Q: What does r2SCAN give for C40 CrSi2 (at 3 GPa) (remark: without LO-TO splitting)?
A: The highest optical phonon frequency at Γ is 501 cm⁻¹.
Measurements on CrSi2 (P6222) find a highest zone-centre phonon of 456 cm⁻¹ (the highest Raman-active mode, at 295 K, by Raman spectroscopy, on a single crystal).

Task: estimate the PBEsol result for Ga4SbP4As (No. 160).
Answer: DOS within ~0.2 eV of E_F 0.300 states/eV per atom

Task: estimate the PBEsol result for the potassium lanthanum tin oxide KLaSn2O6 (No. 123) (+2% uniaxial strain along [001]).
Answer: V/N 14 Å3/atom

Q: What does PBE give for CdSiN2 (R3m)?
A: The V/N is 13 Å3/atom.